DFT results

compound  symmetry  system  functional  result  measured
4H-SiC  P63mc  started as P63mc (form 2)  PET-MAD-S 1.6 (machine-learned potential)  volume 10.4 Å³/atom  SiC (R3m): volume 10.33 Å³/atom (diffraction)
BiFeO3  P4mm  -  LDA+U  largest spin moment on one atom 3.978 μB  BiFeO3 (perovskite, R3c): ordered moment 3.7 μB (for Fe, neutron diffraction)